First-principles data

In6MoO12 (indium molybdenum oxide) (R-3, No. 148) by DFT-HSE06 → calculated Eg^dir 3.82 eV, mass per unit volume 6.98 g/cm^3
Zn4SeS3 (R3m, No. 160) by DFT-HSE06 → calculated Eg^dir 2.64 eV, calculated electronic band gap Eg with SOC included 2.51 eV, mass per unit volume 4.37 g/cm^3, energy relative to competing phases 10 meV atom⁻¹
MgGeO3 (P21/c) by DFT-HSE06 → calculated Eg^dir 4.96 eV [experiment: MgGeO3 (Pbca): optical gap 5.68 eV (polycrystal, 295 K, diffuse reflectance)]
P4ON6 (Pnnm, No. 58) by DFT-HSE06 → calculated Eg^dir 6.34 eV
barium pyrovanadate (P-1, No. 2) by DFT-HSE06 → calculated Eg^dir 5.17 eV [experiment: band gap 3.09 eV (powder, UV-visible absorption edge)]
HfZrSeS5 (Pm, No. 6) by DFT-HSE06 → calculated Eg^dir 1.91 eV
BZT (barium zinc tantalate) by DFT-HSE06 → calculated Eg^dir 5.14 eV
HfZr2N4 (Pnma) by DFT-HSE06 → calculated Eg^dir 1.96 eV, calculated electronic band gap Eg with SOC included 1.96 eV
CdGa4Sb4Se (R3m) by DFT-HSE06 → calculated Eg^dir 0.71 eV
Ga4Sb3As (P-43m, No. 215) by r2SCAN+rVV10 → calculated Eg^dir 0.36 eV [experiment: GaAs0.25Sb0.75 (alloy, F-43m): band gap 0.68 eV (polycrystal, 300 K, optical)]
MgHgTe2 (I-42d) by DFT-HSE06 → calculated Eg^dir 1.63 eV
Ho4Zr3O12 (holmium zirconium oxide) (P-1, No. 2) by DFT-HSE06 (remark: 4f levels left out) → calculated Eg^dir 6.01 eV
ZnInGaO4 (R3m) by DFT-HSE06 → calculated Eg^dir 3.01 eV [experiment: ZnInGaO4 (R-3m): band gap 3.27 eV (powder, optical gap)]
Mg3ZnSe4 (magnesium zinc selenide) (P-43m, No. 215) by r2SCAN+rVV10 → calculated Eg^dir 2.79 eV
LiPbInO4 (lithium lead indium oxide) (Imma, No. 74) by DFT-HSE06 → calculated Eg^dir 2.68 eV, calculated electronic band gap Eg with SOC included 2.68 eV, mass per unit volume 6.92 g/cm^3, energy relative to competing phases 5 meV atom⁻¹
Na2LiInP2 (sodium lithium indium phosphide) (Ibam, No. 72) by DFT-HSE06 → calculated Eg^dir 1.81 eV, calculated electronic band gap Eg with SOC included 1.80 eV, mass per unit volume 3.00 g/cm^3, energy relative to competing phases 27 meV atom⁻¹
orthorhombic La2TiO5 by DFT-HSE06 → calculated Eg^dir 5.26 eV
MgSnAsP (I212121) by DFT-HSE06 → calculated Eg^dir 1.72 eV
BiGaO3 (Pcca) by DFT-HSE06 → calculated Eg^dir 3.17 eV, calculated electronic band gap Eg with SOC included 2.91 eV
magnesium cyanamide (R-3m, No. 166) by DFT-HSE06 → calculated Eg^dir 5.92 eV
KBH4 (P42/nmc) by DFT-HSE06 → calculated Eg^dir 7.41 eV
Mg5Te4S (I-4m2) by DFT-HSE06 → calculated Eg^dir 3.06 eV
B1 barium monoxide by DFT-HSE06 → calculated Eg^dir 3.32 eV, calculated electronic band gap Eg with SOC included 3.28 eV [experiment: smallest direct gap 3.98 eV (NaCl type, single crystal, 2 K, direct gap at X point), band gap 4.0 eV (rocksalt)]
Bi2SiO5 (Cmc21) by PBE0 → calculated Eg^dir 4.77 eV, calculated electronic band gap Eg with SOC included 4.45 eV, mass per unit volume 7.76 g/cm^3, energy relative to competing phases 22 meV atom⁻¹
LiIn5S8 (lithium indium sulfide) (F-43m, No. 216) by DFT-HSE06 → calculated Eg^dir 1.68 eV, calculated electronic band gap Eg with SOC included 1.64 eV, mass per unit volume 4.42 g/cm^3, energy relative to competing phases -3 meV atom⁻¹
CuMgInTe3 (copper magnesium indium telluride) (I-42d, No. 122) by DFT-HSE06 → calculated Eg^dir 1.46 eV
rhombohedral germanium monoselenide by DFT-HSE06 → calculated Eg^dir 0.75 eV [experiment: GeSe (Pnma): smallest direct gap 1.15 eV (single crystal, room-temperature absorption)]
aluminium selenide (Cc, No. 9) by DFT-HSE06 → calculated Eg^dir 2.92 eV [experiment: band gap 3.1 eV (α, monoclinic)]
BaCu2SnSe4 (Ama2) by DFT-HSE06 → calculated Eg^dir 1.54 eV [experiment: band gap 1.72 eV (orthorhombic)]
K6MgTe4 (P63mc) by DFT-HSE06 → calculated Eg^dir 2.73 eV
Tl2Cu2SnS4 (thallium copper tin sulfide) (Ibam, No. 72) by DFT-HSE06 → calculated Eg^dir 1.75 eV, mass per unit volume 6.16 g/cm^3, energy relative to competing phases 17 meV atom⁻¹
HfSnO4 (hafnium tin oxide) (Cmmm, No. 65) by DFT-HSE06 → calculated Eg^dir 4.15 eV, mass per unit volume 8.11 g/cm^3, energy relative to competing phases 23 meV atom⁻¹